DFT results

Formula	Symmetry	Case	Method	Remark	Result	measured
potassium hexachlorotantalate(V)	R-3, no. 148	-	r2SCAN+rVV10	-	volume 26.1 Å³/atom	-
Zn4MnTe4S	I-4, no. 82	-	r2SCAN+rVV10	-	largest atomic moment 4.33 μB; magnetisation 0.00 T; lead of parallel spins over the best other order -4 meV per magnetic atom	-
SrPdSi	P63/mmc, no. 194	-	r2SCAN meta-GGA	-	calculated band gap 0.00 eV	-
Mn4Fe3In2	P-1, no. 2	-	r2SCAN meta-GGA	-	largest atomic moment 3.83 μB; magnetisation 0.00 T; size of the spin polarisation at Fermi level 0.00 %; lead of parallel spins over the best other order -22 meV per magnetic atom	-
CsSbS2	P21/c	-	r2SCAN meta-GGA	-	formation energy -0.88 eV/atom	-
α-molybdenum ditelluride	-	-	r2SCAN+rVV10	-	volume 25.7 Å³/atom	volume 24.96 Å³/atom (diffraction)
Bi7Si8BO28	C2	-	r2SCANh	-	magnetic moment 0.00 μB/atom	-
Sc6Ni2Ge	Immm	(011) surface, no spin	r2SCAN meta-GGA	-	work function 3.48 eV	-
AgBi3Ta12O36	P1	-	r2SCAN meta-GGA	-	bulk modulus 90 GPa	-
2H-barium nickelate	-	(10-10) facet	band alignment (HSE06, as a correction to r2SCAN+U+rVV10)	-	barrier for electrons from InP by HSE06 at the most stable face 2.18 eV; barrier for holes from InP by HSE06 at the most stable face -0.35 eV	-
CuCdAlTe3	C2221, no. 20	-	r2SCAN+rVV10	-	formation energy -0.42 eV/atom	-
Ti4C3N	R-3m, no. 166	(01-18) facet	the study of adsorption in HSE06+D4 (starting from r2SCAN's structures)	-	adsorption energy of H by HSE06+D4 -0.41 eV	-
Ta5W2	R-3m	(10-14) surface	r2SCAN meta-GGA	-	work function 4.09 eV	-
cadmium silicon phosphide	I-42d, no. 122	-	HSE06 hybrid DFT	-	formation energy -0.27 eV/atom	formation enthalpy -0.2819 eV/atom
Sr4HfO6	R-3c	interstitial S	r2SCAN, against HSE06's band edges	-	defect's donor level, below the conduction-band bottom 3.38 eV; defect's acceptor level, above the valence-band top 3.53 eV; defect's deepest level, from the nearer band edge 1.99 eV	-
Ba16Sn7SiS32	P1, no. 1	-	r2SCAN+rVV10	-	magnetic moment 0.00 μB/atom	-
RhTe7Se32	P1, no. 1	(011) facet	r2SCAN+rVV10	perhaps lowered by a distortion	surface energy 0.23 J/m2	-
Sm2As4O9	P-1, no. 2	-	HSE06 hybrid DFT	4f levels left out	calculated least direct gap 4.55 eV	-
ordered Sb2Te1.5S1.5	Pmc21, no. 26	-	r2SCAN+rVV10	-	density 5.58 g/cm³; energy above competing phases 44 meV/atom; cohesive energy 2.97 eV/atom	-
indium oxyfluoride	Fddd, no. 70	-	r2SCAN meta-GGA	-	calculated band gap 2.14 eV	-
ordered inverse spinel magnesium orthotitanate	-	(110) facet	r2SCAN meta-GGA	-	adsorption energy of whole H2 in r2SCAN -0.13 eV	-
WMo2O6	P42/mnm, no. 136	-	r2SCAN+U	-	energy of a vacancy of O in a face 3.46 eV	-
monoclinic wolframite scandium niobate	-	phosphorus interstitial defect	r2SCAN meta-GGA	-	volume that one added P atom takes up 16.6 Å³; change of the cell's net moment with one P atom added 3 μB	-
ordered InSb0.5P0.5	I-42d, no. 122	-	HSE06 hybrid DFT	-	magnetic moment 0.00 μB/atom	-
TiMoC2	R-3m, no. 166	(10-14) facet	the study of adsorption in HSE06 (starting from r2SCAN's structures)	-	adsorption energy of H by HSE06 -0.06 eV; adsorption energy of OH by HSE06 -0.322 eV; adsorption energy of H less that of OH by HSE06 0.26 eV	-
BaZrTeO6	P312, no. 149	-	r2SCAN+rVV10	-	formation energy -2.58 eV/atom	-
NaCaBN2	Pnma, no. 62	-	the study of doping limits (r2SCAN, against HSE06's band edges)	-	p-type doping limit above the valence-band top 1.30 eV; n-type doping limit below the conduction-band bottom 0.25 eV; higher doping limit 1.30 eV	-
SrNb4O6	P4/mmm, no. 123	zinc interstitial defect	r2SCAN meta-GGA	with one Nb atom pushed out of its site, with the framework broken	binding energy of one added Zn atom -3.82 eV	-
ZnHfN2	P3m1, no. 156	-	G0W0 with spin-orbit coupling	-	calculated band gap 3.32 eV	-
Nb4W2Mo3	P-3m1	-	r2SCAN meta-GGA	-	elongation of the equilibrium shape 1.02; flatness of the equilibrium shape 1; mean surface energy of the equilibrium shape 2.98 J/m²; formation energy of a 5 nm particle 0.297 eV per atom; sphericity of the equilibrium shape 0.96	-
RbBeBr3	C2/m, no. 12	-	r2SCAN+rVV10	-	calculated band gap 5.40 eV	-
CeNi2Ga	Pnma	-	r2SCAN+rVV10	-	bulk modulus 116 GPa	-